DFT results

When cubic diamond (carbon) ((001)-plane biaxial strain: +3.6%) is calculated with GW (G₀W₀@PBE), the theoretical Eg^dir is 6.411 eV. Experimentally, unstrained C (diamond, Fd-3m) has a smallest direct gap of 7.3 eV (Γ25'v to Γ15c). When W2S3Te (space group P3m1) is calculated with PBE+D3(BJ), the theoretical bandgap energy is 0.52 eV. We ran r2SCAN on orthorhombic Ti2NbVN4 (space group Pmmm) ((001)-plane biaxial strain: -3%) and found that its V/N is 9.3 Å3/atom. We ran PBEsol on rhombohedral CdZnTeSe (space group R3m) (under +3.6% shear between [1-100] and [0001]) and found that its average nearest-neighbor distance is 2.536 angstrom, its shortest Te–neighbor distance in the first coordination shell is 2.626 angstrom and its longest Te bond length in the first coordination shell is 2.804 angstrom. We ran r2SCAN on monoclinic ScCu2InO4 (space group C2/m) (-0.75% uniaxial strain parallel to [001]) and found that its V/N is 13.3 Å3/atom. We ran PBEsol on CrB (space group Cmcm) (-1.6% biaxial strain in the (001) plane) and found that its longest Cr bond length in the first coordination shell is 2.209 angstrom and its (001) out-of-plane strain is 0.938 %. We ran PBE+D3(BJ) on monoclinic LiBi8InTe14 (space group P2/m) (-3% uniaxial strain parallel to [010]) and found that its E(ε) − E(0) is 4.622 meV per atom and its uniaxial stress σ (positive in tension) is -1.531 GPa. We ran MACE-MPA-0 (machine-learned potential) on Ni3Pd3Sn2 (space group Pmm2) and found that its modulus of rigidity (Hill average) is 42.13 GPa and its E_VRH is 115.4 GPa. We ran PBEsol on trigonal Ga3AlN4 (space group P3m1) ((10-10)-plane biaxial strain: -1.2%) and found that its E(ε) − E(0) is 4.065 meV per atom and its average of the two in-plane principal stresses (tension taken as positive) is -4.805 GPa. When tetragonal Zn3SeTe2 (space group I-4m2) (-1.2% uniaxial strain parallel to [001]) is calculated with PBEsol, the ⟨ε⊥⟩ is 0.439 %. We ran LDA on fluorite-type PtSn2 and found that its V/N is 22.3 Å3/atom. Experiment gives it a volume of 22.25 Å³/atom (diffraction). We ran HSE06@PBE on In2AlGaN4 (space group Cm) (-1% biaxial strain in the (100) plane) and found that its theoretical bandgap energy is 1.97 eV. We ran r2SCAN on monoclinic dicopper tin trisulfide (space group Cc) and found that its V/N is 20.0 Å3/atom. In the lab, Cu2SnS3 (Cc) shows a volume of 20.06 Å³/atom (293 K, diffraction). When orthorhombic Ba2TiRuO6 (space group Pmm2) is calculated with MACE-MPA-0 (machine-learned potential), the V/N is 13.4 Å3/atom. When CuPt-type PtAg is calculated with PBEsol, the V/N is 15.6 Å3/atom. When orthorhombic BaCaZr2O6 (space group Imm2) (-1.5% uniaxial strain parallel to [100]) is calculated with PBE, the longest O bond length in the first coordination shell is 2.151 angstrom and the ⟨ε⊥⟩ is 0.403 %. We ran r2SCAN on trigonal ScInAlN3 (space group P-3m1) (P-3m1-ordered, unlike-pair fraction 33%) and found that its V/N is 10.8 Å3/atom. When orthorhombic AlB2N3 (space group Cmc2_1) (under 16 GPa pressure) is calculated with r2SCAN, the theoretical bandgap energy is 4.90 eV. We ran PBE on orthorhombic Ti2NbVO8 (space group Cmm2) (+2.4% uniaxial strain parallel to [010]) (remark: doubtful: the average over energy may be far from the value at the Fermi level itself, and can even change the other way) and found that its average DOS within approximately ±0.4 eV of the Fermi level is 0.360 states/eV per atom and its spin polarisation near the Fermi level is 83.40 %. We ran r²SCAN+D3(BJ) on Si2CGe (space group Cm) and found that its average DOS within approximately ±0.2 eV of the Fermi level is 0.106 states/eV per atom. When ZrTiN2 (space group R-3m) (+0.8% biaxial strain in the (0001) plane) is calculated with PBEsol, the a-axis length is 3.131 angstrom, the c is 15.05 angstrom, the calculated density is 6.513 g/cm^3, the average nearest-neighbor distance is 2.178 angstrom, the shortest Zr–neighbor distance in the first coordination shell is 2.249 angstrom and the longest Zr bond length in the first coordination shell is 2.249 angstrom. We ran PBEsol on trigonal GeHfO4 (space group P-3m1) (P3m1-ordered, unlike-pair fraction 38%) and found that its heat of formation is -2.36 eV/atom. We ran r2SCAN on cubic MnIn2O4 (space group Fd-3m) (remark: without LO-TO splitting) and found that its top zone-centre optical mode is 582 1/cm. We ran HSE06@PBE on forsterite (magnesium orthosilicate) (space group Pnma) (under 2.5 GPa pressure) and found that its theoretical bandgap energy is 6.85 eV. Measurements on Mg2SiO4 (forsterite, Pnma) at ambient pressure find a band gap of 8.7 eV (300 K, normal-incidence specular reflectance).